Calculations on Y3RhIn3Ge2 in P-62m with r²SCAN yield a volume of 21.9 Å³/atom. Calculations on HfTa3Mn2Au18 in I4mm with PET-OMat-S (machine-learned potential) yield a volume of 18.0 Å³/atom. Calculations on Sc4CoPd2Zn in R-3m with PBEsol yield a volume of 16.9 Å³/atom. Calculations on Mo4CP in No. 97 with r2SCAN+rVV10 yield a volume of 12.9 Å³/atom. Calculations on Ag2CaGe2 in No. 69 with PBEsol yield a volume of 19.9 Å³/atom. Experimentally, Ag2CaGe2 (I4/mmm) has a volume of 20.49 Å³/atom (diffraction). With r²SCAN, we obtain for NbTa2TiC4 in No. 119 a volume of 10.9 Å³/atom. With r²SCAN, we obtain for GaZn2Y3 in No. 12 a volume of 22.7 Å³/atom. Calculations on CuBaSi in No. 187 with r2SCAN+SOC yield a volume of 25.1 Å³/atom. Calculations on GaRuZrSc in No. 99 with r2SCAN+SOC yield a volume of 17.8 Å³/atom. With r²SCAN, we obtain for W4Ir5Zn in P4/mmm a volume of 14.6 Å³/atom. Calculations on AlPd2Y2 in No. 127 with SevenNet-0 (machine-learned potential) yield a volume of 21.6 Å³/atom. Calculations on Hf6MnZn5 in Immm with PBEsol yield a volume of 17.0 Å³/atom.